- MgCdZn2O4 (space group #6): HSE06 hybrid DFT calculated largest eigenvalue gap in the neighborhood of the Fermi level 2.301 eV, calculated highest occupied to lowest unoccupied eigenvalue gap 2.301 eV
- SrBi2O6 (space group P-31m): PBE0@PBE calculated largest eigenvalue gap in the neighborhood of the Fermi level 3.464 eV, calculated highest occupied to lowest unoccupied eigenvalue gap 3.464 eV; vs experimental value: optical gap 2.0 eV (diffuse reflectance)
- SiH (space group #164), Sb_Si, 1 out of 18: HSE06 hybrid DFT calculated largest eigenvalue gap in the neighborhood of the Fermi level 1.755 eV, total spin magnetic moment of the cell 1 μ_B, highest spin magnetic moment among all atomic sites 0.070 μ_B
- ordered AlSb0.5P0.5 (space group #115): DFT (PBE) calculated largest eigenvalue gap in the neighborhood of the Fermi level 0.612 eV, calculated highest occupied to lowest unoccupied eigenvalue gap 0.612 eV
- In3GaAl2P6 (space group #156), Sn_P (site 4 of 6), doped with 4.17% tin: HSEsol calculated largest eigenvalue gap in the neighborhood of the Fermi level 0.357 eV, calculated highest occupied to lowest unoccupied eigenvalue gap 0.000 eV
- NaCl-type TlI: DFT (PBEsol) calculated largest eigenvalue gap in the neighborhood of the Fermi level 2.097 eV, calculated highest occupied to lowest unoccupied eigenvalue gap 2.097 eV; vs experimental value: TlI (Cmcm): band gap 2.8 eV
- ordered Mg0.5Zn0.5O (space group #156): r2SCANh calculated largest eigenvalue gap in the neighborhood of the Fermi level 3.110 eV, calculated highest occupied to lowest unoccupied eigenvalue gap 3.110 eV; vs experimental value: Mg0.5Zn0.5O (alloy): band gap 4.5 eV (film)
- GeSi2O6 (space group #5), V_Ge^{0}, 36-site supercell: DFT (PBEsol) calculated largest eigenvalue gap in the neighborhood of the Fermi level 3.522 eV, calculated highest occupied to lowest unoccupied eigenvalue gap 0.335 eV
- ordered Ge1.5Si1.5N4 (space group #6), V_N^{0} (site 3 of 8), 28-site supercell: DFT (PBEsol) calculated largest eigenvalue gap in the neighborhood of the Fermi level 0.988 eV, calculated highest occupied to lowest unoccupied eigenvalue gap 0.000 eV
- MgCd2Zn3O6 (space group #21): HSEsol calculated largest eigenvalue gap in the neighborhood of the Fermi level 1.932 eV, calculated highest occupied to lowest unoccupied eigenvalue gap 1.932 eV
- 6H-PbI2 (space group P3m1), Se substituting for I (site 3 of 6), 1 in 24: HSE06 hybrid DFT calculated largest eigenvalue gap in the neighborhood of the Fermi level 2.545 eV, calculated highest occupied to lowest unoccupied eigenvalue gap 0.104 eV, total spin magnetic moment of the cell 1 μ_B, highest spin magnetic moment among all atomic sites 0.271 μ_B; vs experimental value: undoped PbI2 (2H, P-3m1): band gap 2.55 eV (single crystal, 4.5 K, extrapolated from n = 2, 3 exciton lines, E perpendicular to c, exciton series limit)
- In2GaAlN4 (space group #8), Si_Ga, doped with 25% silicon: PBE+D3 calculated largest eigenvalue gap in the neighborhood of the Fermi level 0.912 eV, calculated highest occupied to lowest unoccupied eigenvalue gap 0.000 eV
- ilmenite-type LiNbO3, Pb_Li, 1 out of 8: DFT (PBE) calculated largest eigenvalue gap in the neighborhood of the Fermi level 2.448 eV, calculated highest occupied to lowest unoccupied eigenvalue gap 0.121 eV; vs experimental value: undoped LiNbO3 (R3c): band gap 4.0 eV (approximate value)
- M'-type YTaO4, Hf_Y, 1 out of 4: DFT (PBE) calculated largest eigenvalue gap in the neighborhood of the Fermi level 3.666 eV, calculated highest occupied to lowest unoccupied eigenvalue gap 0.000 eV; vs experimental value: YTaO4 (P2/c): optical gap 5.1 eV (at an unstated temperature, from absorption and luminescence, on a powder)
- CdCuF4 (space group I4/mcm): DFT (PBE) (remark: doubtful) calculated largest eigenvalue gap in the neighborhood of the Fermi level 1.130 eV, calculated highest occupied to lowest unoccupied eigenvalue gap 1.130 eV
- Ba2PbTiO6 (space group Fm-3m): HSE06 hybrid DFT calculated largest eigenvalue gap in the neighborhood of the Fermi level 2.541 eV, calculated highest occupied to lowest unoccupied eigenvalue gap 2.541 eV
- Mg2GeSiN4 (space group #4), Bi_Mg (site 1 of 2), 1 out of 8: DFT (PBEsol) calculated largest eigenvalue gap in the neighborhood of the Fermi level 1.317 eV, calculated highest occupied to lowest unoccupied eigenvalue gap 0.161 eV
- Sc5In2N7 (space group C2/m): PBE0 calculated largest eigenvalue gap in the neighborhood of the Fermi level 2.684 eV, calculated highest occupied to lowest unoccupied eigenvalue gap 2.684 eV
- vacancy-ordered double perovskite Cs2SnI6, Ne_i^{0}, 36-site supercell: HSE06 hybrid DFT calculated largest eigenvalue gap in the neighborhood of the Fermi level 2.190 eV, calculated highest occupied to lowest unoccupied eigenvalue gap 1.083 eV
- Mo2S3Se (space group P3m1), neutral Se-on-Mo antisite (next to 3 S and 3 Se), 24-atom cell: vdW-DF-C09 calculated largest eigenvalue gap in the neighborhood of the Fermi level 0.330 eV, calculated highest occupied to lowest unoccupied eigenvalue gap 0.000 eV; vs experimental value: Mo2S3Se (alloy, P63/mmc): optical gap 1.79 eV (1 layer, photoluminescence)
- ordered WSe1.25Te0.75 (space group #156), I_Te (site 2 of 3), 1 out of 9: DFT-LDA calculated largest eigenvalue gap in the neighborhood of the Fermi level 0.468 eV, calculated highest occupied to lowest unoccupied eigenvalue gap 0.000 eV
- Al3AsSb2 (space group #156), Si_Sb (site 1 of 4), 1 out of 12: r2SCAN meta-GGA calculated largest eigenvalue gap in the neighborhood of the Fermi level 0.474 eV, calculated highest occupied to lowest unoccupied eigenvalue gap 0.000 eV
- Y3In2Al2GaN8 (space group #8), Y_In^{0} (site 2 of 2), 32-site supercell: r2SCAN meta-GGA calculated largest eigenvalue gap in the neighborhood of the Fermi level 1.794 eV, calculated highest occupied to lowest unoccupied eigenvalue gap 1.794 eV
- TaNbO5 (space group #8): HSE06@PBE calculated largest eigenvalue gap in the neighborhood of the Fermi level 4.695 eV, calculated highest occupied to lowest unoccupied eigenvalue gap 4.695 eV
- Pb2SnBr2I4 (space group #156), V_I^{0} (site 2 of 4), 36-site supercell: DFT-LDA calculated largest eigenvalue gap in the neighborhood of the Fermi level 1.232 eV, calculated highest occupied to lowest unoccupied eigenvalue gap 0.111 eV
- YAlO3 (space group #146), P_O (next to 2 Al), doped with 8.33% phosphorus: HSE06@PBE calculated largest eigenvalue gap in the neighborhood of the Fermi level 2.488 eV, calculated highest occupied to lowest unoccupied eigenvalue gap 1.195 eV, total spin magnetic moment of the cell 1 μ_B, highest spin magnetic moment among all atomic sites 0.263 μ_B
- SnSi7C8 (space group Pm), N substituting for C (site 2 of 8), 12.5% N: r2SCAN meta-GGA calculated largest eigenvalue gap in the neighborhood of the Fermi level 1.669 eV, calculated highest occupied to lowest unoccupied eigenvalue gap 0.000 eV
- LiRhO2 (space group #141), Cd_Li, 1 out of 8: DFT (PBE) calculated largest eigenvalue gap in the neighborhood of the Fermi level 0.440 eV, calculated highest occupied to lowest unoccupied eigenvalue gap 0.000 eV
- SnHfO4 (space group #65), V_Sn^{0}, 24-site supercell: r2SCAN meta-GGA calculated largest eigenvalue gap in the neighborhood of the Fermi level 2.539 eV, calculated highest occupied to lowest unoccupied eigenvalue gap 0.000 eV
- Cd7HgSe6Te2 (space group #38): HSEsol calculated largest eigenvalue gap in the neighborhood of the Fermi level 0.981 eV, calculated highest occupied to lowest unoccupied eigenvalue gap 0.981 eV
- wolframite-type MnMoO4, vanadium-for-molybdenum substitution, 1 out of 4: mBJ calculated largest eigenvalue gap in the neighborhood of the Fermi level 0.852 eV, calculated highest occupied to lowest unoccupied eigenvalue gap 0.000 eV
- ordered SnS0.5Se0.5 (space group #31), S_Se^{0}, 32-site supercell: HSEsol calculated largest eigenvalue gap in the neighborhood of the Fermi level 1.194 eV, calculated highest occupied to lowest unoccupied eigenvalue gap 1.194 eV